Computed values

With PBE+D3(BJ), we obtain for a silicon-on-gallium substitution (SiGa) (site 3 of 8) in trigonal Ga4 S1 Se1 Te2 (P3m1) (4.17% Si) an a-axis length of 3.891 angstrom, a lattice constant c of 32.02 angstrom, an average bond length at the dopant site (4 nearest neighbors) of 2.542 angstrom and an atomic volume change ΔΩ/Ω$_{0}$ of -0.601 %. With PBE, we obtain for tetragonal Al4 Ti1 W1 (I$\bar{4}$m2) an a-axis length of 3.943 angstrom and a lattice constant c of 23.99 angstrom. Calculations on monoclinic Mo4 Se1 Te7 (Pm) with rev-vdW-DF2 yield an a-axis length of 6.068 angstrom, a b lattice parameter of 3.505 angstrom, a lattice constant c of 13.98 angstrom and an angle β between the conventional lattice vectors a and c of 90.03 degrees. With PBEsol, we obtain for rhombohedral Fe1 Mn1 O6 Ti2 (R3) an a-axis length of 5.036 angstrom and a lattice constant c of 13.82 angstrom. Calculations on a bismuth-on-silicon substitution (BiSi) (next to 3 Ni and 6 Pd) in trigonal Ge1 Ni3 Pd3 Si2 (P3) (1 in 6) with PBE yield an a-axis length of 6.332 angstrom, a lattice constant c of 3.547 angstrom, an average bond length at the dopant site (9 nearest neighbors) of 2.698 angstrom and an atomic volume change ΔΩ/Ω$_{0}$ of 4.367 %. Calculations on rhombohedral Li2 Nb1 O6 Ta1 (R$\bar{3}$) with PBE yield an a-axis length of 5.210 angstrom, a lattice constant c of 13.85 angstrom and a ρ$_{calc}$ of 5.870 g/cm³. With PBE, we obtain for a boron-on-carbon substitution (BC) (next to 3 Hf and 3 Ti) in trigonal C3 Hf2 Ti1 (P$\bar{3}$m1) (1 in 12) an a-axis length of 3.237 angstrom, a lattice constant c of 7.873 angstrom, an average bond length at the dopant site (6 nearest neighbors) of 2.309 angstrom and an atomic volume change ΔΩ/Ω$_{0}$ of 0.851 %. Calculations on rhombohedral Ga1 In1 Se2 (R3m) with PBE+D3(BJ) yield an a-axis length of 3.896 angstrom, a lattice constant c of 24.38 angstrom, a ρ$_{calc}$ of 5.323 g/cm³, a mean nearest-neighbor separation of 2.571 angstrom and a mean spacing of neighbouring layers of 8.128 angstrom. Calculations on tetragonal Ge1 Mo1 Si1 (I4mm) with PBEsol yield an a-axis length of 3.243 angstrom and a lattice constant c of 8.006 angstrom. With PBE, we obtain for PdNiZn2 (Pmmm) an a-axis length of 2.829 angstrom, a b lattice parameter of 3.324 angstrom, a lattice constant c of 5.650 angstrom, a ρ$_{calc}$ of 9.248 g/cm³, a mean nearest-neighbor separation of 2.576 angstrom and a minimum nearest-neighbour distance of 2.552 angstrom. Calculations on Al substituting for Sn in chalcopyrite BeSnAs2 (I-42d) (1 in 8) with r²SCAN yield an a-axis length of 5.576 angstrom, a lattice constant c of 11.27 angstrom, an average bond length at the dopant site (4 nearest neighbors) of 2.472 angstrom and an atomic volume change ΔΩ/Ω$_{0}$ of -1.549 %. Calculations on monoclinic CaCH$_{2}$O$_{3}$Cl (C2/m) with r²SCAN yield an a-axis length of 9.806 angstrom, a b lattice parameter of 7.328 angstrom and a lattice constant c of 6.934 angstrom. In the lab, it shows b = 7.38 Å (single crystal, 297 K, single-crystal X-ray diffraction, on the paper's own axes). Calculations on a selenium-on-arsenic substitution (SeAs) (next to 2 Ge and 1 Si) in a sheet of As2 Ge3 P4 Si3 (1 in 6) with PBEsol yield an a-axis length of 3.655 angstrom, a b lattice parameter of 20.77 angstrom, a thickness t measured between outermost atomic centres of 5.058 angstrom, an average bond length at the dopant site (3 nearest neighbors) of 2.449 angstrom and an areal strain based on area per atom of 0.444 %. Calculations on famatinite-type Cu$_{3}$AsSe$_{4}$ with PBE yield an a-axis length of 5.638 angstrom and a lattice constant c of 11.19 angstrom. As measured, it has a = 5.57, c = 10.957 Å (tetragonal, sphalerite-like). Calculations on a (100) film of Al1 Ga1 O3 (about 12 Å thick (on the ordered crystal's own axes)) with PBEsol yield an a-axis length of 2.963 angstrom, a b lattice parameter of 5.728 angstrom, a mean nearest-neighbor separation of 1.844 angstrom and a thickness t measured between outermost atomic centres of 9.843 angstrom. With r²SCAN, we obtain for an oxygen-on-boron substitution (OB) in perovskite-type LaRh$_{3}$B (14.3% O) an a-axis length of 4.266 angstrom, an average bond length at the dopant site (6 nearest neighbors) of 2.172 angstrom and an atomic volume change ΔΩ/Ω$_{0}$ of 0.562 %. Calculations on a boron-on-carbon substitution (BC) (site 1 of 2) in Ti$_{5}$Al$_{2}$C$_{3}$ MAX phase (11.1% B) with PBE yield an a-axis length of 3.083 angstrom, a lattice constant c of 48.81 angstrom, an average bond length at the dopant site (6 nearest neighbors) of 2.185 angstrom and an atomic volume change ΔΩ/Ω$_{0}$ of 1.004 %. With PBEsol, we obtain for tetragonal As1 Ba1 Ni2 P1 (I4mm) an a-axis length of 3.961 angstrom, a lattice constant c of 11.89 angstrom, a ρ$_{calc}$ of 6.421 g/cm³, a mean nearest-neighbor separation of 2.472 angstrom and a minimum nearest-neighbour distance of 2.224 angstrom. With PBEsol, we obtain for orthorhombic B1 Ni1 (Cmcm) an a-axis length of 2.891 angstrom, a b lattice parameter of 7.310 angstrom, a lattice constant c of 2.970 angstrom, a ρ$_{calc}$ of 7.356 g/cm³, a mean nearest-neighbor separation of 1.936 angstrom and a minimum nearest-neighbour distance of 1.788 angstrom. In experiments on it, a = 2.925, b = 7.396, c = 2.966 Å (diffraction, on the paper's own axes) and the density is 7.13 g/cm³ (CrB type). Calculations on a substitutional manganese atom (MnCo) in cubic Co (Fm$\bar{3}$m) (6.25% Mn) with PBEsol yield an a-axis length of 3.481 angstrom, an average bond length at the dopant site (12 nearest neighbors) of 2.487 angstrom and an atomic volume change ΔΩ/Ω$_{0}$ of 0.872 %. With PBEsol, we obtain for Al2AsSb (P-4m2) an a-axis length of 4.181 angstrom, a lattice constant c of 5.920 angstrom, a ρ$_{calc}$ of 4.021 g/cm³, a mean nearest-neighbor separation of 2.531 angstrom and an Al–neighbour distance averaged over the 4 closest atoms of 2.563 angstrom. With PBE, we obtain for rhombohedral Ge3 Sn1 (R3m) an a-axis length of 4.237 angstrom, a lattice constant c of 20.80 angstrom, a ρ$_{calc}$ of 5.184 g/cm³, a mean nearest-neighbor separation of 2.548 angstrom and a shortest distance between non-H atoms of 2.495 angstrom. With rev-vdW-DF2, we obtain for NbMoTe4 (P-6m2) (under +2.4% of biaxial strain in the (0001) plane) an a-axis length of 3.690 angstrom and a lattice constant c of 13.69 angstrom. Calculations on tetragonal Al1 Bi2 Hf1 Tl1 (P$\bar{4}$m2) with PBEsol yield an a-axis length of 4.137 angstrom and a lattice constant c of 9.046 angstrom.